Simulation summary

PBE+D3(BJ) run on HfNbSnS6 (P3m1), Se substituting for S (site 5 of 6), 1 in 24 finished: near-Fermi-level density of states (DOS, window half-width ≈ 0.4 eV) = 0.243 states/eV per atom
HSE06 run on AlSb (F-43m), (110) surface, 13.2 Å film finished: VBM depth below vacuum = 5.3 eV [measured: ionisation energy 5.22 eV ((110) face)]
HSE06@PBE run on (11-20)-oriented trigonal ordered In0.5Al0.5N surface (P3m1), 8.3 Å film finished: conduction band minimum below the vacuum level = 4.0 eV
PBE run on rhombohedral ordered ZnS0.5Se0.25Te0.25 (R3m) finished: unit-cell edge length a = 4.036 angstrom, unit-cell edge length c = 39.57 angstrom
PBE+D3(BJ) run on monoclinic ordered Hf0.75Zr0.25S2 (P2/m) finished: atomic volume = 22 Å³/atom
HSE06@PBE run on orthorhombic GeSi5 (Imm2) finished: computed bandgap = 1.1 eV
PBEsol run on tetragonal NiFe2Ru (P4/mmm) finished: net magnetic moment μ = 1.3 μ_B/atom
r²SCAN run on monoclinic ordered Si0.5Ge0.5 (C2/c), Ge_Si^× defect, 32-atom cell finished: average outward displacement of the defect's nearest neighbors = 0.042 angstrom, maximum host-atom displacement = 0.047 angstrom
PBE+D3(BJ) run on (11-20)-oriented rhombohedral GaBAsSb surface (R3m), 7.7 Å film finished: conduction band minimum below the vacuum level = 4.3 eV
PBEsol run on orthorhombic PtGe2 (platinum digermanide) (Pnnm), (001) slab, 4.4 Å film (remark: doubtful) finished: near-Fermi-level density of states (DOS, window half-width ≈ 0.2 eV) = 0.483 states/eV per atom
MACE-MPA-0 (machine-learned potential) run on WC-type NbN (P-6m2) finished: G_Hill = 177.5 GPa, Hill-averaged Young's modulus = 465.1 GPa, elastic stiffness coefficient c11 = 658.7 GPa, elastic stiffness coefficient c12 = 277.7 GPa, elastic stiffness coefficient c13 = 252.7 GPa, elastic stiffness coefficient c33 = 798.3 GPa [measured: NbN (hexagonal epsilon, P63/mmc): shear modulus 201 GPa (ceramic, 300 K, ultrasonic measurements); NbN (ε, hexagonal, P63/mmc): Young's modulus 483.4 GPa]
LDA run on (11-20)-oriented rhombohedral Hg2AsI surface (R3m), 6.7 Å film finished: VBM depth below vacuum = 5.7 eV
PBEsol+D3(BJ) run on strontianite (strontium carbonate), (001) slab, 4.2 Å film (remark: doubtful: it includes the strain energy of another functional's geometry) finished: surface energy γ = 0.9 J/m2
PBE run on orthorhombic CrTaO4 (chromium tantalate) (Cmmm), (010) slab, 9.8 Å film (remark: doubtful: it includes the strain energy of another functional's geometry) finished: surface energy γ = 0.6 J/m2
PW91 run on Ga2Al3Sb5 (C2), (100) surface, 9.7 Å film finished: conduction band minimum below the vacuum level = 3.9 eV
GFN1-xTB (tight binding) run on monoclinic HfGeSi4N8 (Pm) (remark: doubtful) finished: electron effective mass m* = 6.85 mₑ
PBEsol run on rhombohedral Pt3SrBa2Sb3 (R32), Sn_Sb defect, 1 in 12 finished: near-Fermi-level density of states (DOS, window half-width ≈ 0.4 eV) = 0.556 states/eV per atom
PBEsol run on tetragonal ZrCo2Si2 (I4/mmm), Si_Zr^× defect, 25-atom cell finished: near-Fermi-level density of states (DOS, window half-width ≈ 0.4 eV) = 0.594 states/eV per atom, electron spin polarization in an energy window around EF = 1.12 %, net spin magnetisation per cell = 0.707 Bohr magnetons, highest spin moment of any atom = 0.128 Bohr magnetons
PBE run on trigonal GeSi3C3Sn (P3m1) finished: lowest zone-centre optic mode frequency (negative when imaginary) = 86.53 cm⁻¹
PBE run on (010)-oriented orthorhombic ordered In0.5Ga0.5N surface (Pmc21), 11.8 Å film finished: surface energy γ = 1.4 J/m2
PBE run on monoclinic Hf3SSe5 (Cm), nanosheet, 3 layers (remark: doubtful) finished: conduction band minimum below the vacuum level = 5.1 eV
MACE-MPA-0 (machine-learned potential) run on cubic ordered Li2Se0.25S0.75 (Pm-3m) finished: bulk modulus B = 36 GPa
PBE+D3(BJ) run on rhombohedral ordered In0.5Ga0.5Se (R3m), nanosheet, 3 layers finished: ⟨dNN⟩ = 2.572 angstrom, thickness excluding van der Waals radii = 21.41 angstrom, average interlayer spacing = 8.140 angstrom
r²SCAN run on orthorhombic NiTh (Pnma), Cu_Ni defect (site 2 of 2), 1 in 16 finished: near-Fermi-level density of states (DOS, window half-width ≈ 0.4 eV) = 0.867 states/eV per atom
PBEsol run on CaKCO3F, film, in (11-20) orientation,, about 8 Å thick, with Se for the outermost O finished: conduction band minimum below the vacuum level = 2.2 eV
PBE run on argutite (germanium oxide), (100) slab, 8.8 Å film finished: conduction band minimum below the vacuum level = 6.5 eV
PBEsol run on orthorhombic Re3N (Amm2), Nb_Re defect (12-fold site), under +3% of biaxial strain in the (11-20) plane, 1 in 24 finished: unit-cell edge length a = 7.321 angstrom, b-axis length = 2.760 angstrom, unit-cell edge length c = 5.008 angstrom, average distance from the impurity site to the 12 nearest atoms = 2.827 angstrom, relative change in volume per atom = 0.362 %
r2SCAN+D3(BJ) run on trigonal MoW2NbSe8 (P3m1), In_W defect (site 2 of 2), 1 in 8 finished: unit-cell edge length a = 3.377 angstrom, unit-cell edge length c = 25.83 angstrom, average distance from the impurity site to the 6 nearest atoms = 2.659 angstrom, relative change in volume per atom = 1.875 %
PBEsol run on monoclinic ordered In0.4Ga0.2Al0.4As (Cm) finished: computed E_gap (HOMO-LUMO) = 0.142 eV
PBEsol run on Al4Zr3C6 (R-3m), P substituting for C (next to 6 Zr), 16.7% P finished: near-Fermi-level density of states (DOS, window half-width ≈ 0.4 eV) = 0.213 states/eV per atom
SevenNet-l3i5 (machine-learned potential) run on monoclinic AgNaN2O4 (Cm) finished: bulk modulus B = 18 GPa
SevenNet-l3i5 (machine-learned potential) run on rhombohedral VMnN2 (R-3m) finished: G_Hill = 90.64 GPa, Hill-averaged Young's modulus = 247.1 GPa, elastic stiffness coefficient c11 = 433.5 GPa, elastic stiffness coefficient c12 = 257.9 GPa, elastic stiffness coefficient c13 = 235.0 GPa, elastic stiffness coefficient c33 = 388.7 GPa